DFT (PBEsol) run on InGaP2 (Cm, No. 8) finished: cell volume per atom = 22.6 Å³ per atom
DFT (PBEsol) run on La3YAg4O4 (I4mm) finished: cell volume per atom = 19.8 Å³ per atom
DFT (PBEsol) run on Pt2ZnGe2 (P-3m1, No. 164) finished: cell volume per atom = 16.6 Å³ per atom
hybrid DFT (HSE06) run on PtIn (Pm-3m, No. 221) finished: cell volume per atom = 17.7 Å³ per atom
DFT (r2SCAN) run on Nb2TaMo (Fm-3m) finished: cell volume per atom = 17.3 Å³ per atom
PET-OMAD-S (machine-learned potential) run on Sn3BiTe4 (R-3m, No. 166) finished: cell volume per atom = 31.2 Å³ per atom
r2SCAN+D3(BJ) run on PdNb2Se5S (Cm) finished: cell volume per atom = 21.6 Å³ per atom
SevenNet-l3i5 (machine-learned potential) run on hafnium zirconate (I4_1/a, No. 88) finished: cell volume per atom = 11.5 Å³ per atom
MACE-MPA-0 (machine-learned potential) run on KO3I (P2_1/m, No. 11) finished: cell volume per atom = 21.0 Å³ per atom; vs measured: KO3I (P1): volume = 17.78 Å³/atom (diffraction)
DFT (PBEsol) run on Mg2Zn8Se2Te3S5 (Pm, No. 6) finished: cell volume per atom = 23.0 Å³ per atom
SevenNet-0 (machine-learned potential) run on Ca4Mg4Si3Ge (I4mm) finished: cell volume per atom = 23.5 Å³ per atom
hybrid DFT (HSE06) run on Ti3Nb3GeSi2 (P-62m, No. 189) finished: cell volume per atom = 15.9 Å³ per atom
DFT (PBEsol) run on CaInN (P4/nmm, No. 129) finished: cell volume per atom = 17.8 Å³ per atom
DFT (PBEsol) run on Ga3SiCN3 (Pm, No. 6) finished: cell volume per atom = 11.0 Å³ per atom
DFT (r2SCAN) run on LaU3As4 (Pm-3m, No. 221) finished: cell volume per atom = 27.1 Å³ per atom
DFT (r2SCAN) run on Cu2HgSiSSe3 (Cm, No. 8) finished: cell volume per atom = 21.6 Å³ per atom